Computed values

LaBi2FeO6 in R3, rhombohedral | LDA (VWN) | calculated electronic band gap: 0.89 eV
TaCr6Sn2Ge4 in P6/mmm | DFT (PBE) | unit-cell parameter a: 5.063 Å | c-axis lattice parameter: 8.784 Å
SnGeTe2 in R-3m, rhombohedral, +3.6% biaxial strain in the (0001) plane, other dimensions held | DFT-LDA (remark: without LO-TO splitting) | highest phonon wavenumber at q = 0 (without LO–TO splitting): 135 cm-1
Cd4MnSe5 in R3m, rhombohedral, at 1 GPa | DFT (PBEsol) | mean atomic volume: 27.0 Å3/atom
ferrous chloride (FeCl2) in P42/mnm, tetragonal | PET-OMat-S (machine-learned potential) (remark: not the ground state) | mean atomic volume: 21.1 Å3/atom; vs expt.: FeCl2 (R-3m): volume = 21.91 Å³/atom (diffraction)
wurtzite aluminum nitride, -1.6% biaxial strain in the (10-10) plane | DFT (PBEsol) | mean atomic volume: 10.2 Å3/atom; vs expt.: unstrained AlN (P63mc): volume = 10.43 Å³/atom (diffraction)
RuCuAl in F-43m, cubic | DFT (r2SCAN) (remark: doubtful) | polycrystalline P-wave velocity: 5.020 km s⁻¹ | isotropic aggregate V_S: 1.519 km s⁻¹ | elastic Debye temperature θ_D: 209.2 K
orthorhombic Sb2Se3 in Pnma, +3% biaxial strain in the (100) plane | HSE06@PBE | calculated electronic band gap: 1.44 eV; vs expt.: unstrained Sb2Se3 (Pnma): band gap = 1.2 eV (300 K)
SiGe3 in P-4m2, -3% biaxial strain in the (001) plane | Tersoff (force field) | mean atomic volume: 21.1 Å3/atom
AuAgO8Br2 in R3m | DFT-LDA (remark: without LO-TO splitting) | highest phonon wavenumber at q = 0 (without LO–TO splitting): 814 cm-1
Ir3NiSi4 in R3, rhombohedral | PET-OMat-S (machine-learned potential) | elastic stiffness c44: 42.32 GPa
W2NbReS8 in P3m1, trigonal | PBE+D3(BJ) | heat of formation: -0.88 eV per atom